RbCaF3 (Pm-3m, cubic)
functional: r2SCAN
crystallographic density Dx: 3.45 g/cc
energy relative to the most stable decomposition products: -8 meV/atom
crystal binding energy relative to isolated atoms: 4.80 eV per atom
measured: density 3.429 g/cm³ (cubic perovskite, 298 K, X-ray density)

Rb2K3Cu7P4 (P-3m1, trigonal)
functional: r2SCAN
mean atomic volume: 24 Å^3/atom

Cu4IBr3 (P-43m)
functional: r2SCAN+rVV10
shear modulus μ: 12 GPa
tensile modulus: 33 GPa

RbSiH3 (P21/m)
functional: r2SCAN
mean atomic volume: 18 Å^3/atom

Gd2Rh11H7 (P4/mmm)
functional: r2SCAN
crystallographic density Dx: 10.37 g/cc
crystal binding energy relative to isolated atoms: 4.43 eV per atom
electronic DOS g(EF): 0.69 per eV per atom

Co2(PO4)(OH) (Cc)
functional: r2SCAN
mean atomic volume: 10 Å^3/atom

TiNbCo (Fmmm, orthorhombic)
functional: PBE
mean atomic volume: 15 Å^3/atom

spinel HgCr2O4, transition: Curie
functional: r2SCAN+rVV10 fit to orders
paramagnetic Curie temperature θp by total-energy mapping of magnetic orders: 25 K
measured: Curie-Weiss temperature -32 K (on a polycrystal)

HfTeSe (P3m1, trigonal)
functional: r2SCAN
mean atomic volume: 30 Å^3/atom

Hf4OsCu3 (I41/amd)
functional: PBE
net spin moment: 0.0 Bohr magnetons per atom

VF2 (P312, trigonal)
functional: r2SCAN+rVV10
formation enthalpy: -2.9 eV per atom

TaOIBr (C2/m, monoclinic)
functional: r2SCAN+rVV10
formation enthalpy: -1.6 eV per atom